First-principles data

As1 Ga2 N1 (R3m, No. 160), (11-20) face, film 5.4 angstroms in thickness by DFT-PBEsol => EA 4.6 eV
Ga2 In1 Te3, 2D form by DFT (r2SCAN) => EA 3.7 eV
InGa2AsSb2 (P3m1), (11-20) surface, 8.8 Å film by DFT-PBE => EA 4.0 eV
stishovite (SiO2), (110) face, film 8.9 angstroms in thickness by PBE+D3(BJ) => EA 4.1 eV; vs experimental value: SiO2 (amorphous): electron affinity 0.9 eV (300 K, approximate)
N4 Si3, (0001) surface slab, approximately 7 Å thick, with Sb on the outermost N sites by PBE+D3(BJ) => EA 3.7 eV
C2 Co1 N2 S2 (C2/m, No. 12), 2D form, 1 monolayer by r2SCAN+rVV10 => EA 4.9 eV
4H-SnS2, 2D form, 2-layer stack by RPBE+D3 => EA 5.1 eV; vs experimental value: SnS2 (P-3m1): electron affinity 4.16 eV (single crystal, 300 K, slight surface contamination, possible band bending, XPS and IPES)
Cl1 Cu1, (110) surface slab, approximately 9 Å thick, with F on the outermost Cl sites by MS2 => EA 4.0 eV
B1 N1 (P-6m2, No. 187), 2D form, 4-layer stack by vdW-DF-cx (remark: doubtful) => EA 1.7 eV; vs experimental value: B1 N1 (cubic, F-43m): electron affinity -0.3 eV
2H-WS2 (P63/mmc), sheet, 3 layers by DFT (LDA) => EA 4.3 eV; vs experimental value: WS2 (R3m): electron affinity 3.62 eV (film, 1 layer, inverse photoemission with UPS)
chalcopyrite LiGaSe2, (110) face, film 4.2 angstroms in thickness by DFT-PBEsol => EA 3.5 eV
N2 Sn1 Zn1 (P3m1, No. 156), (11-20) face, film 5.1 angstroms in thickness by DFT (r2SCAN) => EA 5.1 eV
B6 La1 (Pm-3m, No. 221), (111) face, film 4.8 angstroms in thickness by DFT (r2SCAN) => EA 3.8 eV
Cl2 K1 Na1 (R-3m, No. 166), (11-20) face, film 10.6 angstroms in thickness by DFT-PBE => EA 1.7 eV
rock salt SnSe, (110) face, film 8.4 angstroms in thickness by DFT (r2SCAN) => EA 3.7 eV; vs experimental value: SnSe (orthorhombic (GeS-type, Pnma)): electron affinity 4.03 eV ((100) face, photoemission plus optical absorption)
InGaSeTe (Cm), sheet, 2 layers by HSE06@PBE => EA 4.0 eV
Ga1 In1 P2 (Pmn21, No. 31), (110) face, film 10.7 angstroms in thickness by DFT (r2SCAN) => EA 3.2 eV
YScInN3 (I4mm), (110) surface, 4.7 Å film by DFT-PBEsol => EA 3.0 eV
As2 In3 Sb1 (P3m1, No. 156), (11-20) face, film 6.6 angstroms in thickness by PBE+D3 => EA 4.4 eV
Hf1 S4 Zr1 (P21/m, No. 11), (010) face, film 3.8 angstroms in thickness by DFT-PBE => EA 4.6 eV
Al3 As1 In1 Sb3 (R3m, No. 160), (11-20) face, film 13.0 angstroms in thickness by PBEsol+D3(BJ) => EA 4.4 eV
Ag1 Br2 Cu1 (R3m, No. 160), (11-20) face, film 8.1 angstroms in thickness by PBE+D3(BJ) => EA 4.3 eV
CdCl2-type NiI2 (R-3m, No. 166), 2D form, 1 monolayer by rev-vdW-DF2 (remark: not the ground state) => EA 5.1 eV
As1 Ga1, (110) surface slab, approximately 8 Å thick, with P on the outermost As sites by DFT (LDA) => EA 4.3 eV